DFT results

crystal & symmetry & method & result & measured \\
\hline
K & Im-3m & PBE & density of states within about 0.4 eV of the Fermi level 0.673 states/eV per atom; shear modulus (Hill average) 2.83 GPa; Young's modulus (Hill average) 7.48 GPa; elastic constant C11 9.20 GPa; elastic constant C12 5.91 GPa; elastic constant C44 4.07 GPa & shear modulus 1.3 GPa (bcc), Young's modulus 3.52 GPa, C11 3.7 GPa (300 K), C12 3.14 GPa (bcc, single crystal, 298 K), C44 1.88 GPa (bcc, single crystal, 295 K, adiabatic) \\
Nb2CN & Pm & PBEsol & density of states within about 0.4 eV of the Fermi level 0.388 states/eV per atom & - \\